With r2SCAN+U, we obtain for orthorhombic Mo<sub>2</sub>O<sub>7</sub>Sr<sub>3</sub> in Immm, No. 71 a formation energy from the elements of -2.7 eV atom⁻¹.
Calculations on M'-LuO<sub>4</sub>Ta with DFT (r2SCAN) yield a position of the strongest Raman peak of 821 cm⁻¹, an area fraction of the most intense Raman line in per cent of 33, an absolute Raman efficiency of the dominant peak of 260 ×10⁻⁹ per cm per sr, a spectrally integrated Raman efficiency (all bands) of 790 ×10⁻⁹ per cm per sr and a ⟨ε<sub>∞</sub>⟩ of 4.40. Measurements on it find an electronic permittivity of 4.18 (M'-type fergusonite, P2/a, ceramic, 300 K, infrared reflectivity fit).
Calculations on monoclinic Bi<sub>2</sub>CaO<sub>4</sub> in C2/m, No. 12 with r2SCAN+rVV10 yield a formation energy from the elements of -1.9 eV atom⁻¹.
With r2SCAN with spin–orbit coupling, we obtain for CuMg14AlO16 in P4/mmm (remark: The undoped crystal's own electrons and holes change the coefficient by 10 μV/K or more up to 10¹⁹ per cm³ at 900 K, and the second set's often at heavier doping and lower temperature too. Those values, of which some even have their sign reversed, hang on the gap, and on giving electrons and holes the same relaxation time. r2SCAN usually makes a gap too narrow. HSE06 gives these bands a gap of 2.36 eV) an intrinsic S at T = 600 K (DOS scattering model) of -790 μV/K and an intrinsic S at T = 900 K (DOS scattering model) of -534 μV/K.
With DFT (r2SCAN), we obtain for tetragonal Ca<sub>2</sub>GeMg<sub>2</sub>Si in P4mm, No. 99 (at 300 K) a phonon thermal conductivity of 4.6 W/(m K), a monoisotopic lattice thermal conductivity of 4.8 W/(m K), a phonon thermal conductivity for a grain size of 100 nm of 3.4 W/(m K), a lattice thermal diffusivity α<sub>L</sub> of 2.8 mm²/s, a C<sub>V</sub> per unit volume of 1.64 MJ/(m³ K) and a heat-capacity-weighted mean anharmonic linewidth relative to frequency (%) of 1.2.
With HSE06 with spin–orbit coupling, we obtain for electrons in monoclinic Cs<sub>2</sub>NaO<sub>4</sub>V in P2<sub>1</sub>/m, No. 11 a Seebeck coefficient at 900 K and a carrier concentration of 1e+18 cm⁻³ of -785 μV/K, a Seebeck coefficient at 900 K and a carrier concentration of 1e+19 cm⁻³ of -587 μV/K, a Seebeck coefficient at 900 K and a carrier concentration of 1e+20 cm⁻³ of -388 μV/K and a Seebeck coefficient at 900 K and a carrier concentration of 1e+21 cm⁻³ of -192 μV/K.
With DFT (r2SCAN), we obtain for La2TeF4 in R-3m a phonon cutoff frequency of 421 cm⁻¹, a frequency of the highest longitudinal optical (LO) mode at the Γ point of 421 cm⁻¹, a phonon band centre of 196 cm⁻¹, a Debye temp. (from avg. phonon frequency) of 377 K, a largest frequency gap in the phonon band structure of 0 cm⁻¹ and an energy of zero-point lattice vibrations of 36.5 meV per atom.
With r2SCAN with spin–orbit coupling, we obtain for ZrAs2 in Pnma (remark: The undoped crystal's own electrons and holes change the coefficient by 10 μV/K or more up to 10²⁰ per cm³ at 300 K, up to 10²¹ at 600 K and up to 10²¹ at 900 K, and the second set's often at heavier doping and lower temperature too. Those values, of which some even have their sign reversed, hang on the overlap, and on giving electrons and holes the same relaxation time. r2SCAN can close a real gap. HSE06 gives these bands no gap) an intrinsic c-axis conductivity per unit relaxation time (σ<sub>c</sub>/τ) at T = 300 K of 26 ×10¹⁸ per Ω m s, an intrinsic c-axis conductivity per unit relaxation time (σ<sub>c</sub>/τ) at T = 600 K of 29 ×10¹⁸ per Ω m s and an intrinsic c-axis conductivity per unit relaxation time (σ<sub>c</sub>/τ) at T = 900 K of 33 ×10¹⁸ per Ω m s.
With PBEsol+U, we obtain for monoclinic Ca<sub>2</sub>O<sub>6</sub>PtRh in C2/m, No. 12 an ε(0) of 20.
Calculations on SiAsS in P-1 with r2SCAN+rVV10 yield an average self-force constant of Si of 252 N/m, an average self-force constant of As of 162 N/m and an average self-force constant of S of 166 N/m.
Calculations on monoclinic Ba<sub>2</sub>In<sub>2</sub>O<sub>5</sub> in C2/c, No. 15 with DFT (r2SCAN) (remark: has imaginary modes) yield a phonon cutoff frequency of 666 cm⁻¹ and a frequency of the highest longitudinal optical (LO) mode at the Γ point of 666 cm⁻¹.
Calculations on Ag2MgGeO4 in I-4 with DFT (r2SCAN) yield an ε(0) of 10.